First-principles data

tetragonal SnPd₅Ge (P4/mmm)
functional: vdW-DF
electronic DOS in a window of about ±0.2 eV centered on the Fermi energy: 0.183 states/eV per atom

trigonal Pt₂HfS₂Se₄ (P3m1), (0001) biaxial strain, ε_∥ = -2.4%, ε_⊥ = 0
functional: HSE06+D3
mean nearest-neighbour distance: 2.477 angstrom
smallest first-neighbour distance of platinum: 2.390 angstrom
longest center-to-vertex distance in the Pt coordination polyhedron: 2.470 angstrom

ThSi2-type USi₂
functional: r2SCAN
volume per atom: 18 Å3/atom
measured: volume = 18.14 Å³/atom (diffraction)

orthorhombic MgSnPbSe₃ (Imm2)
functional: r2SCAN
calculated band gap: 0.6 eV

tetragonal SeO₃ (P4̄2₁c), at 2 GPa
functional: TASK
electron effective mass: 0.77 m_0

trigonal Sc₃As₂Se (P3̄m1)
functional: r2SCAN
E_f: -1.7 eV atom⁻¹

orthorhombic Pd₄Nb₃Si₄ (Immm)
functional: r2SCAN
volume per atom: 15 Å3/atom

monoclinic Ca₄Sr₂SeTe₅ (C2/m), uniaxial strain ∥ [010]: +2%
functional: PBEsol
reciprocal of the direction-averaged inverse hole effective mass: 0.329 m_0
E_strained − E_unstrained: 2.041 meV/atom
uniaxial tensile stress (negative in compression): 1.052 GPa

cubic Ir₂FeMg (Fm3̄m)
functional: r2SCAN
net spin moment: 1.0 μB per atom

Y3Cu2In3 (P-62m)
functional: SevenNet-l3i5 (machine-learned potential)
E_f: -0.4 eV atom⁻¹

cubic Hf₃N₄, (110) biaxial strain, ε = -1.5%
functional: rMS-RPBEl
E_strained − E_unstrained: 7.325 meV/atom
half-trace of the in-plane stress tensor (compression negative): -7.131 GPa

tetragonal Cd₅FeY (P4/mmm), (110) biaxial strain, ε = +1.6%
functional: MGGAC
remark: not the ground state
electronic DOS in a window of about ±0.4 eV centered on the Fermi energy: 0.641 states/eV per atom
largest on-site spin moment: 2.915 μ_B

cubic AlMo₃ (Fm3̄m)
functional: EAM (force field)
volume per atom: 16 Å3/atom

stannite-type SnHgCu₂S₄, (001) biaxial strain, ε = -1%
functional: N12-SX
calculated minimum vertical band gap: 0.803 eV
measured: unstrained SnHgCu2S4 (I-42m): band gap = 0.83 eV (powder, UV/Vis/NIR diffuse reflectance)

ZrCr6Ge6 (P6/mmm), -1.5% uniaxial strain along [0001]
functional: PET-OMat-S (machine-learned potential)
volume per atom: 14 Å3/atom

hexagonal MgCN₂ (P6₃/mmc)
functional: LAK
reciprocal of the direction-averaged inverse hole effective mass: 1.282 m_0